## Zn5Se4Te [C2/m]
r2SCAN results
volume: 20 Å³ per atom

## CaPtSn [P4/nmm, No. 129]
HISS results
volume: 25 Å³ per atom

## MgCd4S3Te2 [I-4m2, No. 119]
r2SCAN results
volume: 29 Å³ per atom

## Ti2RuCu [P4/mmm, No. 123]
GAM results
volume: 15 Å³ per atom

## β-V2O5, uniaxial strain ε = +2.4% along [100]
rVV10 results
volume: 12 Å³ per atom
observed: unstrained V2O5 (Pmmn): volume 12.80 Å³/atom (292 K, diffraction)

## AlB2-type ZrB2 [P6/mmm, No. 191], (10-10) in-plane biaxial strain of +1%
vdW-DF-cx results
volume: 10 Å³ per atom
observed: unstrained ZrB2 (P6/mmm): volume 10.18 Å³/atom (diffraction)

## VInSbF6 [P3, No. 143], (0001) in-plane biaxial strain of -1%
rVV10 results
volume: 17 Å³ per atom

## Na2LiRhH6 [Fm-3m, No. 225]
PET-OMAD-S (machine-learned potential) results
volume: 9 Å³ per atom

## TaNbVW [F-43m, No. 216]
MACE-MPA-0 (machine-learned potential) results
volume: 16 Å³ per atom

## orthorhombic PtSi [Pnma, No. 62]
SevenNet-l3i5 (machine-learned potential) results
volume: 15 Å³ per atom
observed: volume 14.95 Å³/atom (diffraction)

## CsMgH2F [P4/mmm, No. 123]
PBEsol results
volume: 15 Å³ per atom

## Mg3BN3 [P4/mmm, No. 123]
LDA results
volume: 11 Å³ per atom
observed: Mg3BN3 (P63/mmc): volume 12.46 Å³/atom (diffraction)

## SnSi3 [Imm2]
vdW-DF3-opt1 results
volume: 23 Å³ per atom

## K4AuCl3 [Pm-3m, No. 221]
MACE-MPA-0 (machine-learned potential) results
volume: 34 Å³ per atom

## Al3Ni2 [Immm, No. 71]
r2SCAN+rVV10 results
volume: 13 Å³ per atom

## ScRh2In [Fm-3m, No. 225]
PBEsol results
volume: 16 Å³ per atom

## TiNb3 [Fm-3m, No. 225]
PBEsol results
volume: 17 Å³ per atom

## theta-TaN, (10-10) in-plane biaxial strain of -0.75%
PBEsol results
volume: 11 Å³ per atom
observed: unstrained TaN (P-6m2): volume 10.78 Å³/atom (diffraction)

## RbIn2TlSe4 [P-6m2, No. 187], (10-10) in-plane biaxial strain of -1%
SevenNet-0 (machine-learned potential) results
volume: 29 Å³ per atom

## V2RhSi2 [P4/mbm]
PET-OMat-S (machine-learned potential) results
volume: 13 Å³ per atom

## In6N2P3As [P3m1, No. 156]
WC results
volume: 22 Å³ per atom

## Ag2HfWO6 [R-3, No. 148]
LDA results
volume: 12 Å³ per atom

## CdTiWO6 [P312, No. 149]
PBEsol results
volume: 12 Å³ per atom

## CaRhCoP2 [I-4m2, No. 119]
HSE06 results
volume: 15 Å³ per atom

## ZrTi3S8 [R-3m]
WC results
volume: 20 Å³ per atom

## LaPt2Zn3 [P6/mmm]
MS-PBEl results
volume: 18 Å³ per atom

## HfPt2Au [I4/mmm]
PBEsol results
volume: 16 Å³ per atom

## BaLaHf2O5 [P4/mmm, No. 123]
PBEsol+U results
volume: 15 Å³ per atom

## Mn2CoGe [F-43m, No. 216], uniaxial strain ε = +0.75% along [001]
r2SCAN results
volume: 13 Å³ per atom

## Ba2CaO3 [Immm, No. 71]
PBEsol+D3(BJ) results
volume: 18 Å³ per atom

## BaCaCO3F2 [P6_3/mmc, No. 194]
r2SCAN results
volume: 13 Å³ per atom

## HfRu2B2 [I4/mmm, No. 139], pressure: 8 GPa
PBEsol results
volume: 12 Å³ per atom